Within DFT-LDA, Cd4SSe2Te in Amm2 is found to have a volume of 28.2 Å^3/atom. Within r²SCAN, BaYPd2Al4 in Amm2 is found to have a ΔE_f of -0.65 eV/atom. Within MACE-MPA-0 (machine-learned potential), TiMnRhGe in F-43m (-0.8% biaxial strain parallel to (001)) is found to have a min. optical phonon freq. at Γ (imag. as negative) of 186.9 1/cm. Sc3Au2Rh in P4/mmm was studied in SevenNet-0 (machine-learned potential), where its C44 equals 22.33 GPa, its Poisson's ratio (Voigt–Reuss–Hill average) equals 0.438, its aggregate compressional wave velocity V_P equals 3.796 km/s, its shear sound speed (polycrystalline) equals 1.257 km/s and its Debye characteristic temperature from elastic data equals 159.7 K. Cs2KCdF6 in C2/m was studied in SevenNet-0 (machine-learned potential), where its ΔE_f equals -2.35 eV/atom. Within revTPSS, In2AlGaTe4 in Cm (remark: doubtful: it includes the strain energy of another functional's geometry) is found to have a mixing enthalpy with respect to Cm InAlTe2 and Cm InGaTe2 of -0.135 meV atom⁻¹. Within r²SCAN, Sr2RuH6 in Fm-3m is found to have a unit-cell parameter a of 7.591 Å, a crystallographic density D_x of 4.287 g cm⁻³, an average nearest-neighbor distance of 1.933 Å and a mean separation ⟨d⟩ between strontium and its 12 closest neighbors of 2.690 Å. Measurements on it find a = 7.6 Å (diffraction) and a density of 4.25 g/cm³ (fluorite-type metal lattice). AuVS2 in R-3m was studied in HSE, where its calculated energy band gap equals 0.00 eV. Within r²SCAN, RuRhP in F-43m is found to have an electron-phonon coupling constant λ of 0.560 and an electron MFP at 300 K of 5.165 nm. Within PET-OMat-S (machine-learned potential), Sc2HfN3 in P-3m1 is found to have a min. optical phonon freq. at Γ (imag. as negative) of 135.0 1/cm. SrZrCu2 in P4/mmm was studied in HSE, where its ΔE_f equals 0.05 eV/atom. YSc2In3 in P4/mmm was studied in GGA-PBEsol, where its C33 equals 83.12 GPa, its C44 equals 58.66 GPa, its Drude plasma energy ħω_p averaged over directions equals 2.927 eV, its Drude ħω_p (ab-plane component) equals 3.116 eV, its Drude plasma energy ħω_p along the c axis equals 2.508 eV and its ρ_0λ averaged over transport directions equals 26.54 10⁻¹⁶ Ω m². Al2Te3 in Cc was studied in r2SCAN+D3(BJ), where its low-frequency dielectric constant equals 9.6. Ir2CdAl in P4/mmm was studied in rev-vdW-DF2, where its bulk modulus K equals 188 GPa. Ba2PtAu in Amm2 was studied in r2SCAN+SOC, where its density of states within about 0.2 eV of the Fermi energy equals 0.567 states/eV per atom and its average Fermi velocity equals 4.903 10⁵ m/s. α-lithia was studied in r2SCAN+D3(BJ)-ATM, where its calculated energy band gap equals 5.81 eV. Experimentally, Li2O (Fm-3m) has an optical gap of 6.6 eV (optical absorption). Within DFT-LDA, AgInSn in Ima2 is found to have a density of states within about 0.4 eV of the Fermi energy of 0.407 states/eV per atom. Within DFT-LDA, Ge2Sn3 in R3m (+3% biaxial strain in the (0001) plane) is found to have a volume of 29.8 Å^3/atom. Within DFT-LDA, InCl in Cmcm (+0.75% biaxial strain in the (001) plane) is found to have a calculated energy band gap of 0.49 eV. wolframite-type nickel(II) molybdate (-2% biaxial strain parallel to (010)) was studied in HSE12s (remark: not the ground state), where its calculated energy band gap equals 3.75 eV. Experimentally, unstrained NiMoO4 (P2/c) has a band gap of 1.7 eV (polycrystal, 295 K, optical reflectance edge). KMgRhCl6 in P312 was studied in r²SCAN, where its min. optical phonon freq. at Γ (imag. as negative) equals 75.09 1/cm, its average high-frequency dielectric constant equals 3.011, its directionally averaged long-wavelength refractive index equals 1.735 and its linear birefringence (e-ray index minus o-ray index) equals -0.178. Within GGA-PBEsol, MoNiAl2 in P4/mmm (remark: doubtful: differences from other cells or methods may come from unequal k-meshes, smearings or other settings) is found to have a min. optical phonon freq. at Γ (imag. as negative) of 118.6 1/cm. La4SiSeS2 in P2/m was studied in AM05, where its density of states within about 0.2 eV of the Fermi energy equals 0.429 states/eV per atom. Within r2SCAN+D3(BJ)-ATM, Ba2LaNbO6 in I4/m is found to have a low-frequency dielectric constant of 48.9. Measurements on Ba2LaNbO6 (phase not stated) find a static permittivity of 37.4 (ceramic, at 7.2 GHz). AgY2 in P4/mmm was studied in GGA-PBEsol, where its calculated energy band gap equals 0.00 eV. KGeP in R3m was studied in PET-OMAD-S (machine-learned potential), where its volume equals 24.7 Å^3/atom. Within r2SCAN+rVV10, HfPbS3Te in P3m1 (on the lattice of HfSnS3Te) is found to have an average nearest-neighbor distance of 2.697 Å and a mean Pb-site bond distance (CN = 3) of 2.652 Å. Within GGA-PBEsol, ZnSc2SnN4 in I-4 is found to have a min. optical phonon freq. at Γ (imag. as negative) of 151.6 1/cm, an average high-frequency dielectric constant of 6.798, a directionally averaged long-wavelength refractive index of 2.607 and a linear birefringence (e-ray index minus o-ray index) of 0.003. ZnTl2SiSe4 in I-42m was studied in SOGGA11 (remark: doubtful: it relaxed to a cell whose proportions differ from the given one's by over 8%), where its ΔE_f equals -0.40 eV/atom. Within HSE, MgTi5 in P-6m2 (at p = 15 GPa) is found to have a density of states within about 0.2 eV of the Fermi energy of 0.483 states/eV per atom. Ba2OTe in P4/nmm was studied in DFT-LDA, where its volume equals 30.3 Å^3/atom. Experiment gives it a volume of 31.49 Å³/atom (200 K, diffraction). MnCoPtAl in F-43m was studied in HSE, where its min. optical phonon freq. at Γ (imag. as negative) equals 174.0 1/cm.